Simulation summary

Task: estimate the DFT (PBEsol) result for EuCdZnP2 (europium cadmium zinc phosphide) [No. 156] (biaxial ε∥ = -1.5%, (11-20) plane).
Answer: volume 20.1 A^3/atom

Q: What does HSE06@PBE give for MoSeTe [No. 59]?
A: The calculated bandgap is 1.16 eV.

Task: estimate the optB88-vdW result for trigonal tellurium [No. 152].
Answer: compression modulus 45 GPa
Experiment gives Te (P3121) a bulk modulus of 19 GPa.

Q: What does rev-vdW-DF2 give for AuAlH4 (gold aluminum hydride) [No. 65]?
A: The volume is 11.0 A^3/atom.

Task: estimate the DFT (PBE) result for NiCu5 [R-3m].
Answer: volume 14.2 A^3/atom

Task: estimate the GLLB-SC result for matlockite (PbFCl).
Answer: mh* (harmonic average over directions) 1.106 m_e

Task: estimate the HSE06@PBE result for InGaAlN3 (indium gallium aluminum nitride) [No. 36] (under 2.5 GPa).
Answer: calculated bandgap 2.66 eV

Q: What does DFT (PBEsol) give for magnesium titanium trioxide [No. 99] (remark: doubtful)?
A: The average electron effective mass is 0.95 m_e.

Task: estimate the RPBE result for Hf2ZrNbSi4 (hafnium zirconium niobium silicide) [No. 25].
Answer: near-Fermi-level density of states (DOS, window half-width ≈ 0.2 eV) 0.471 states/eV per atom

Q: What does DFT (PBEsol) give for MnFePdNi5 intermetallic [No. 123] (biaxial ε∥ = -1.5%, (001) plane)?
A: The lattice constant a is 3.524 Å, the unit cell dimension c is 7.205 Å, the mass per unit volume is 9.476 g/cm^3, the average nearest-neighbor distance ⟨dNN⟩ is 2.489 Å, the shortest bond length from Mn to its first coordination sphere is 2.487 Å and the d_max from Mn to its first coordination shell is 2.492 Å.

Task: estimate the DFT (r2SCAN) result for MnGe3SSe3 [No. 160].
Answer: magnetic moment per atom 0.62 μB per atom

Task: estimate the HSEsol result for an atomically thin sheet of Pt2ZrTiS8 (platinum zirconium titanium sulfide) (same cell size and shape as Hf2ZrTiS8).
Answer: CBM depth below vacuum 5.36 eV

Q: What does RPBE give for 4H-germanium [No. 194] (biaxial ε∥ = -1.2%, (0001) plane)?
A: The calculated bandgap is 0.00 eV.

Task: estimate the DFT (r2SCAN) result for 2H-silver aluminium oxide (biaxial ε∥ = +1.5%, (0001) plane).
Answer: average electron effective mass 0.53 m_e

Task: estimate the rigid-ion Morse (force field) result for Ba2SnTiO6 (barium tin titanium oxide) [No. 38] (biaxial ε∥ = -1%, (001) plane) (remark: doubtful).
Answer: E_strained − E_unstrained 2.797 meV atom⁻¹ and mean in-plane stress (negative in compression) -3.391 GPa

Q: What does HSE06@PBE give for InGa3B4O12 [No. 155]?
A: The calculated bandgap is 4.08 eV.

Q: What does DFT (r2SCAN) give for AgAuCuSn [P3m1] (-1% biaxial strain in the (0001) plane) (remark: doubtful)?
A: The E_strained − E_unstrained is 2.190 meV atom⁻¹.

Task: estimate the DFT (PBEsol) result for an atomically thin sheet of VSeTe.
Answer: magnetic moment per atom 0.30 μB per atom

Q: What does DFT (PBE) give for In4NP3 [R3m] (-3% uniaxial strain along [1-100], other dimensions held)?
A: The E_strained − E_unstrained is 7.397 meV atom⁻¹ and the axial stress under uniaxial loading (tensile positive) is -3.432 GPa.

Q: What does DFT (PBEsol) give for Sc4IrCuAl2 intermetallic [No. 166] ((0001) biaxial strain, ε∥ = +1%, ε⊥ = 0)?
A: The near-Fermi-level density of states (DOS, window half-width ≈ 0.2 eV) is 0.615 states/eV per atom.

Q: What does revTPSS give for WMoO6 (tungsten molybdenum oxide) [No. 123] (remark: doubtful: it includes the strain energy of another functional's geometry)?
A: The ΔEf is -1.84 eV/atom.

Q: What does DFT (PBEsol) give for Sn3SiO8 [No. 3] (ε_[100] = +3%, uniaxial)?
A: The E_strained − E_unstrained is 5.494 meV atom⁻¹ and the axial stress under uniaxial loading (tensile positive) is 5.729 GPa.

Task: estimate the DFT (PBEsol) result for TiTaRu2 intermetallic [No. 123].
Answer: ΔEf -0.52 eV/atom

Task: estimate the SevenNet-l3i5 (machine-learned potential) result for SrCaZn4Bi4 [P2/m].
Answer: compression modulus 32 GPa

Task: estimate the GW (G0W0 from PBE) result for Sn3SiC4 [No. 215].
Answer: calculated bandgap 2.23 eV

Task: estimate the DFT (r2SCAN) result for TaW5CN5 [No. 156].
Answer: near-Fermi-level density of states (DOS, window half-width ≈ 0.4 eV) 0.364 states/eV per atom

Q: What does r²SCANh give for In6Se7 (indium selenide) [No. 11] ((001) biaxial strain, ε∥ = +2.4%, ε⊥ = 0)?
A: The calculated smallest direct gap is 0.901 eV.
As measured, unstrained In6Se7 (P21/m) has a smallest direct gap of 0.77 eV (300 K, microthermoreflectance).

Q: What does GLLB-SC give for a sheet of MgP2SnS6?
A: The mh* (harmonic average over directions) is 0.922 m_e.

Task: estimate the DFT (LDA) result for Al4Te2SeS [No. 6] (biaxial ε∥ = -0.5%, (100) plane).
Answer: calculated bandgap 1.39 eV

Q: What does DFT (LDA) give for NbWO5 (niobium tungsten oxide) [No. 38]?
A: The ΔEf is -2.84 eV/atom.

Task: estimate the r²SCAN+rVV10 result for H2CoO2 [P-3m1] (-0.5% biaxial strain in the (0001) plane).
Answer: spin polarisation of the electronic states near the Fermi level -100 %, maximum local spin moment 2.705 μB, E_strained − E_unstrained 0.161 meV atom⁻¹ and mean in-plane stress (negative in compression) -0.900 GPa

Q: What does PBEsol+D3 give for indium monoarsenide (remark: without LO-TO splitting)?
A: The highest phonon wavenumber at q = 0 (without LO–TO splitting) is 221 cm-1.
As measured, it has a highest zone-centre phonon of 218.7 cm⁻¹ (zinc blende, 300 K, micro-Raman backscattering).